1. chalcopyrite zinc tin phosphide in I-42d, temperature: 300: HSE06 hybrid DFT lattice thermal conductivity in its best direction at 300 K by the Boltzmann equation in HSE06 38.86 W/(m K), mean lattice thermal conductivity with one isotope of each element at 300 K by the Boltzmann equation in HSE06 42.31 W/(m K), share of the heat-carrying phonons' scattering that is by four-phonon collisions at 300 K by the Boltzmann equation in HSE06 13.2 %, free path beyond which half of the heat is carried at 300 K by the Boltzmann equation in HSE06 434.4 nm, lattice thermal conductivity along a at 300 K by the Boltzmann equation in HSE06 36.91 W/(m K), lattice thermal conductivity along b at 300 K by the Boltzmann equation in HSE06 36.91 W/(m K) [experiment: thermal conductivity 4.2 W/(m K) (polycrystal, 300 K, flash thermal diffusivity)]
2. hexagonal perovskite Ba5Nb4O15: HSEsol (remark: without LO-TO splitting) top optical phonon 884 cm⁻¹
3. cubic SrNd2O4 in Fd-3m: r2SCAN meta-GGA density 5.60 g/cm³, energy above competing phases 51 meV/atom
4. Zr6IrSb2 in P-62m: r2SCAN meta-GGA shear modulus 68 GPa, Young's modulus 173 GPa
5. rhombohedral OsPt4 in R-3m: r2SCAN meta-GGA shear modulus 90 GPa, Young's modulus 246 GPa
6. Co3Pd8 in C2/m, (31-2) surface: r2SCAN meta-GGA work function 4.9 eV
7. trigonal ZnZrCl6 in P-31c: r2SCAN+rVV10 density 3.09 g/cm³, energy above competing phases 8 meV/atom, cohesive energy 3.82 eV/atom
8. cubic cadmium telluride (CdTe) in F-43m, temperature: 300: Boltzmann equation in PET-MAD, on a structure that the potential relaxed and DFT didn't share of the lattice thermal conductivity that is tunnelling between modes at 300 K by the Boltzmann equation in a learned potential 2.17 %, share of the heat-carrying phonons' scattering that is by four-phonon collisions at 300 K by the Boltzmann equation in a learned potential 38.6 %, free path beyond which half of the heat is carried at 300 K by the Boltzmann equation in a learned potential 170.7 nm, lattice thermal conductivity along a at 300 K by the Boltzmann equation in a learned potential 5.41 W/(m K), lattice thermal conductivity along b at 300 K by the Boltzmann equation in a learned potential 5.41 W/(m K), lattice thermal conductivity along c at 300 K by the Boltzmann equation in a learned potential 5.41 W/(m K) [experiment: thermal conductivity 6.2 W/(m K), thermal conductivity 0.06 W/(cm K) (zincblende)]
9. BaGdCl5 in C2/c: r2SCAN+rVV10 shear modulus 18 GPa, Young's modulus 49 GPa
10. tetragonal NbNi5Cu2 in I4/mmm: anisotropic Eliashberg theory in PBEsol superconducting temperature by anisotropic Eliashberg theory 0.0 K
11. TlCoF5 in C2/c: r2SCAN, harmonic lowest optical phonon at Γ (negative if imaginary) by r2SCAN -14 cm⁻¹, highest phonon at Γ without the LO shift by r2SCAN 507 cm⁻¹, lowest phonon among the waves that double the cell (negative if imaginary) by r2SCAN -20 cm⁻¹, most imaginary phonon (negative, or 0 if there is none) by r2SCAN -20 cm⁻¹, top of the phonon spectrum by r2SCAN 507 cm⁻¹
12. tetragonal CeScSb in I4/mmm: r2SCAN meta-GGA volume 28 Å³ per atom